Relaxed structures from a DFT study of interstitial Al in SiO2 (P3221)

They can include metastable forms and reference structures, such as a clean host or a free molecule. Learned potentials proposed many of the starting structures, and made any amorphous part.

A periodic cell (AlO48Si24, charge +1), relaxed in r2SCAN with forces of up to 0.40 eV/Å left:
73
Lattice="-4.9196 -8.521 0 -9.8392 0 0 0 0 -10.8317" pbc="T T T"
O -7.076 -6.051 -10.272
O -11.92 -6.165 -10.192
O -9.572 -1.923 -10.154
O -4.503 -1.721 -10.226
O -4.599 -6.57 -9.652
O -2.127 -2.626 -9.658
O -7.005 -2.244 -9.681
Si -8.447 -0.849 -9.677
O -9.473 -6.814 -9.606
Si -6.085 -6.429 -9.075
Si -10.929 -6.54 -8.978
Si -3.532 -2.211 -9.031
O -6.484 -7.787 -8.313
O -4.143 -3.529 -8.318
O -11.374 -7.886 -8.187
O -8.778 -3.956 -8.123
Al -7.524 -2.847 -8.104
O -6.118 -5.189 -7.994
O -10.963 -5.367 -7.875
O -3.448 -1.057 -7.916
O -8.252 -1.217 -7.791
Si -7.46 -8.452 -7.204
Si -5.083 -4.216 -7.242
Si -12.396 -8.45 -7.088
Si -9.979 -4.326 -7.137
O -6.196 -3.002 -6.752
O -10.861 -3.059 -6.653
O -13.44 -7.342 -6.583
O -8.425 -7.329 -6.572
O -4.298 -4.86 -6.019
O -1.644 -0.589 -6.031
O -6.629 -0.572 -5.875
O -9.268 -4.945 -5.815
Si -3.679 -6.237 -5.39
Si -10.961 -1.999 -5.441
Si -8.591 -6.316 -5.321
Si -6.112 -1.99 -5.349
O -4.594 -1.939 -4.882
O -12.035 -5.984 -4.823
O -9.505 -1.795 -4.768
O -7.141 -6.03 -4.672
O -2.131 -2.558 -4.304
O -9.596 -6.95 -4.229
O -4.659 -6.774 -4.24
O -7.084 -2.61 -4.243
Si -11.059 -6.577 -3.663
Si -3.587 -2.351 -3.658
Si -8.558 -2.357 -3.585
Si -6.105 -6.565 -3.548
O -11.688 -7.956 -3.127
O -9.086 -3.747 -2.986
O -4.14 -3.72 -3.023
O -6.602 -7.968 -2.937
O -10.971 -5.501 -2.467
O -3.577 -1.206 -2.522
O -5.982 -5.475 -2.365
O -8.474 -1.266 -2.394
Si -7.55 -0.05 -1.87
Si -10.035 -4.357 -1.825
Si -5 -4.332 -1.798
Si -2.648 -0.086 -1.809
O -8.513 -7.476 -1.157
O -13.391 -7.432 -1.184
O -10.963 -3.199 -1.203
O -5.919 -3.201 -1.096
O -6.442 -0.64 -0.835
O -9.116 -4.972 -0.658
O -3.968 -4.903 -0.701
O -1.74 -0.73 -0.636
Si -5.932 -1.966 -0.077
Si -13.379 -6.299 -0.017
Si -8.558 -6.333 -0.018
Si -11.008 -2.111 -0.017

A periodic cell (AlO48Si24, charge -1), relaxed in r2SCAN with forces of up to 0.15 eV/Å left:
73
Lattice="-4.9196 -8.521 0 -9.8392 0 0 0 0 -10.8317" pbc="T T T"
Si -3.645 -6.238 -10.756
Si -1.283 -2.072 -10.772
O -7.157 -5.91 -10.143
O -7.33 -2.284 -10.097
O -4.766 -1.678 -10.082
O -12.063 -6.087 -10.031
O -9.808 -1.93 -9.898
O -2.398 -2.64 -9.782
O -9.576 -6.762 -9.705
O -4.764 -6.695 -9.701
Si -8.517 -0.94 -9.73
Si -6.202 -6.565 -8.999
Si -3.759 -2.356 -8.991
Si -10.974 -6.545 -8.938
O -6.763 -8.02 -8.549
O -4.234 -3.747 -8.391
Al -7.352 -3.099 -8.41
O -8.839 -3.979 -8.326
O -11.294 -7.958 -8.232
O -8.124 -1.347 -7.988
O -10.925 -5.432 -7.782
O -3.566 -1.281 -7.787
O -6.137 -5.697 -7.662
Si -5.417 -4.22 -7.289
Si -2.634 -0.079 -7.258
Si -9.885 -4.343 -7.194
Si -7.36 -0.135 -7.163
O -13.309 -7.572 -6.582
O -8.457 -7.459 -6.559
O -10.733 -3.087 -6.616
O -4.183 -4.994 -6.335
O -1.582 -0.613 -6.143
O -6.488 -0.825 -6.014
O -9.098 -4.965 -5.914
O -6.002 -3.488 -5.881
Si -3.637 -6.269 -5.599
Si -10.856 -1.969 -5.472
Si -8.556 -6.37 -5.364
Si -5.998 -2.089 -5.137
O -12.013 -5.942 -4.947
O -9.413 -1.679 -4.788
O -7.138 -6.143 -4.652
O -4.508 -1.715 -4.642
O -4.596 -6.776 -4.375
O -9.618 -6.891 -4.259
O -2.007 -2.45 -4.283
O -6.997 -2.257 -3.879
Si -11.092 -6.484 -3.742
Si -5.985 -6.543 -3.611
Si -3.44 -2.261 -3.574
Si -8.552 -2.149 -3.497
O -11.768 -7.825 -3.169
O -3.902 -3.676 -2.951
O -9.103 -3.565 -2.965
O -6.426 -7.909 -2.861
O -10.971 -5.37 -2.566
O -5.845 -5.382 -2.49
O -3.391 -1.161 -2.392
O -8.634 -1.057 -2.295
Si -12.506 -8.413 -1.867
Si -10.06 -4.243 -1.856
Si -4.911 -4.252 -1.825
Si -7.429 -8.502 -1.743
O -5.845 -3.061 -1.27
O -8.394 -7.348 -1.166
O -13.347 -7.218 -1.204
O -10.983 -3.107 -1.185
O -6.391 -0.51 -0.954
O -9.137 -4.898 -0.711
O -4.08 -4.818 -0.568
O -1.666 -0.613 -0.529
Si -6.037 -1.887 -0.197
Si -8.573 -6.228 -0.01

A periodic cell (AlO48Si24, charge -2, atomic moments summing to 0.5 μB), relaxed in r2SCAN with forces of up to 0.12 eV/Å left:
73
Lattice="-4.9196 -8.521 0 -9.8392 0 0 0 0 -10.8317" pbc="T T T"
Si -3.686 -6.183 -10.778
Si -1.223 -2.093 -10.805
O -9.619 -1.915 -10.186
O -4.531 -1.756 -10.194
Si -8.403 -0.809 -10.189
O -7.215 -5.926 -10.12
O -12.123 -6.089 -10.003
O -7.15 -2.087 -10.037
O -4.821 -6.72 -9.771
O -9.642 -6.797 -9.731
O -2.182 -2.644 -9.643
Si -6.225 -6.57 -9.001
Si -3.634 -2.399 -8.994
Si -11.027 -6.581 -8.929
O -6.786 -8.021 -8.538
O -8.834 -3.984 -8.362
O -4.162 -3.777 -8.412
Al -7.381 -2.993 -8.386
O -11.343 -7.993 -8.232
O -10.924 -5.453 -7.792
O -3.564 -1.3 -7.793
O -6.105 -5.707 -7.67
O -8.05 -1.501 -7.656
Si -5.427 -4.182 -7.351
Si -9.873 -4.357 -7.228
Si -2.641 -0.096 -7.246
Si -7.382 -0.165 -7.101
O -13.335 -7.545 -6.6
O -10.745 -3.121 -6.634
O -8.46 -7.49 -6.523
O -4.225 -4.956 -6.308
O -1.586 -0.646 -6.145
O -5.983 -3.34 -5.986
O -9.117 -4.999 -5.936
O -6.41 -0.619 -5.878
Si -3.694 -6.263 -5.605
Si -10.85 -2.004 -5.488
Si -8.635 -6.403 -5.33
Si -5.989 -1.994 -5.143
O -12.102 -5.979 -4.873
O -9.417 -1.714 -4.805
O -7.249 -6.152 -4.557
O -4.487 -1.704 -4.622
O -4.702 -6.786 -4.427
O -9.723 -6.939 -4.268
O -2.003 -2.486 -4.294
O -6.998 -2.298 -3.913
Si -11.194 -6.578 -3.675
Si -6.032 -6.544 -3.586
Si -3.428 -2.278 -3.574
Si -8.546 -2.159 -3.511
O -11.854 -7.874 -3.032
O -9.114 -3.581 -2.973
O -3.91 -3.684 -2.944
O -6.421 -7.911 -2.812
O -10.987 -5.404 -2.558
O -5.852 -5.377 -2.474
O -3.366 -1.182 -2.391
O -8.664 -1.073 -2.336
Si -10.086 -4.263 -1.878
Si -4.931 -4.232 -1.817
Si -7.442 -8.514 -1.72
Si -12.577 -8.479 -1.628
O -13.372 -7.057 -1.29
O -5.879 -3.045 -1.286
O -8.405 -7.351 -1.164
O -11.05 -3.144 -1.215
O -6.154 -0.463 -1.008
O -9.172 -4.905 -0.71
O -4.118 -4.727 -0.512
O -1.711 -0.638 -0.494
Si -5.88 -1.835 -0.221
Si -8.62 -6.238 -0.006
